First-principles data

1. Zn$_{4}$STe$_{3}$ (100) surface (I$\bar{4}$2m), 8.8 Å film: DFT (PBEsol) calculated smallest direct gap 0.719 eV
2. MgBeZnTe$_{3}$ (11$\bar{2}$0) surface (P3m1), 8.5 Å film: hybrid DFT (HSE06) calculated smallest direct gap 3.158 eV
3. Ga$_{3}$AlBAs$_{5}$ (010) surface (Cm), 5.8 Å film: sX-LDA calculated smallest direct gap 0.808 eV
4. PdPS (P213), (001) surface, 11.6 Å film: DFT (r2SCAN) (remark: doubtful: the gap is so narrow that the bands may be crossed or inverted) calculated smallest direct gap 0.239 eV [experimental value: bulk PdPS (Pbcn): band gap 1.45 eV]
5. tetragonal rutile SnO$_{2}$ (101) surface, 10.7 Å film: DFT (LDA) calculated smallest direct gap 0.557 eV [experimental value: bulk SnO2 (rutile, P42/mnm): band gap 3.5 eV]
6. Ge$_{5}$Si (P2$_{1}$/m): r2SCAN+SOC calculated smallest direct gap 0.692 eV
7. Mo$_{2}$SSe$_{2}$Te (Cm), 2D form, 2 layers: HSE06+D3 calculated smallest direct gap 1.718 eV
8. CaBiO$_{2}$I (I4mm): hybrid DFT (HSE06) calculated smallest direct gap 3.144 eV